Mo3CrN4 in P-3m1 was studied in MACE-MPA-0 (machine-learned potential), where its volume per atom equals 9.6 A^3/atom.
Within PBE, vanadium dioxide(B) in C2/m (under 3 GPa) is found to have a volume per atom of 11.3 A^3/atom. When VO2 (C2/m) at ambient pressure is measured, the volume is 11.42 Å³/atom (diffraction).
WMoS4 in P-6m2 (under 4.5 GPa) was studied in optB88-vdW, where its volume per atom equals 17.1 A^3/atom.
arsenic triselenide in C2/m (biaxially strained by -2% in the (100) plane) was studied in PBE+D3(BJ), where its volume per atom equals 22.3 A^3/atom. As measured, unstrained As2Se3 (C2/m) has a volume of 23.13 Å³/atom (diffraction).
Within PET-OMat-S (machine-learned potential), NaCl-type scandium monosulfide is found to have a volume per atom of 17.8 A^3/atom. Experimentally, it has a volume of 17.23 Å³/atom (diffraction).
Within PBE, In2AlP2Sb in Imm2 is found to have a volume per atom of 27.5 A^3/atom.
Within PET-OMAD-S (machine-learned potential), In2GaAlP4 in Pmm2 is found to have a volume per atom of 22.7 A^3/atom.
Within SevenNet-l3i5 (machine-learned potential), Ge2BiSbTe5 in P1 is found to have a volume per atom of 33.3 A^3/atom.
CdSnSSe in P4/mmm (under 4 GPa) was studied in LDA, where its volume per atom equals 21.4 A^3/atom.
Within PBE, Dy3MnAlS7 in P6_3 is found to have a volume per atom of 20.1 A^3/atom.
ScGe2SbTe5 in P3m1 (biaxially strained by -1% in the (0001) plane) was studied in rev-vdW-DF2, where its volume per atom equals 28.8 A^3/atom.
Within PET-OMat-S (machine-learned potential), LiCAF in P-31c (biaxially strained by -0.75% in the (0001) plane) is found to have a volume per atom of 12.0 A^3/atom. In the lab, unstrained LiCaAlF6 (P-31c) shows a volume of 11.63 Å³/atom (diffraction).
Within rigid-ion Morse (force field), cubic barium zirconate in Pm-3m (P4mm starting geometry) is found to have a volume per atom of 14.8 A^3/atom. As measured, it has a volume of 14.73 Å³/atom (diffraction).
LuAgZnP2 in P3m1 (+2% [0001] uniaxial strain) was studied in PBEsol, where its volume per atom equals 18.3 A^3/atom.
HfTiSi2 in Pmc21 (+1.5% biaxial strain in the (001) plane) was studied in CHGNet 0.3.0 (machine-learned potential), where its volume per atom equals 16.3 A^3/atom.
δ′-Ti2N in I41/amd was studied in GFN1-xTB (tight binding), where its volume per atom equals 12.2 A^3/atom. Experiment gives it a volume of 12.58 Å³/atom (diffraction).
KLaTi2O6 in Amm2 was studied in LDA, where its volume per atom equals 11.5 A^3/atom.
Pb2HfTiO6 in P4mm (biaxially strained by +1.5% in the (100) plane) was studied in PBEsol+U, where its volume per atom equals 13.7 A^3/atom.
Within PET-OMat-S (machine-learned potential), ScAlN2 in Cm (+3% [001] uniaxial strain) is found to have a volume per atom of 12.5 A^3/atom.
Within r²SCAN, α-sodium aluminate is found to have a volume per atom of 9.4 A^3/atom.
W3Mo5 in C2/m was studied in EAM (force field), where its volume per atom equals 15.8 A^3/atom.
LiHgP in F-43m (biaxially strained by +3% in the (111) plane) was studied in r2SCAN+D3(BJ), where its volume per atom equals 19.4 A^3/atom.
CuPt-ordered Ga2PAs in R3m (-1.5% [0001] uniaxial strain) was studied in r2SCAN+D3(BJ), where its volume per atom equals 21.2 A^3/atom.
Within LDA, rock-salt TiN in Fm-3m (+0.75% biaxial strain in the (001) plane) is found to have a volume per atom of 9.3 A^3/atom. When unstrained TiN (Fm-3m) is measured, the volume is 9.49 Å³/atom (diffraction).
GaAlNAs in Pmm2 was studied in rSCAN, where its volume per atom equals 16.0 A^3/atom.
BePbAs2 in R3m was studied in PBEsol, where its volume per atom equals 23.1 A^3/atom.
sinoite (disilicon dinitride oxide) (-2% [100] uniaxial strain) was studied in PET-OMat-S (machine-learned potential), where its volume per atom equals 12.0 A^3/atom. As measured, unstrained Si2N2O (Cmc21) has a volume of 11.70 Å³/atom (diffraction).
GeSi3 in R3 was studied in PBE, where its volume per atom equals 21.1 A^3/atom.
Within PBEsol, L11 NiCu (biaxially strained by +1% in the (0001) plane) is found to have a volume per atom of 10.9 A^3/atom.
Cd2TiSnO6 in R3 (biaxially strained by +1% in the (0001) plane) was studied in PET-OMAD-S (machine-learned potential), where its volume per atom equals 12.5 A^3/atom.
Within PBEsol, PtHgIn in P3m1 (-3.6% biaxial strain in the (0001) plane) is found to have a volume per atom of 21.2 A^3/atom.
Within PET-OMat-S (machine-learned potential), HfMoN2 in Imm2 (-1.5% uniaxial strain along [100]) is found to have a volume per atom of 11.0 A^3/atom.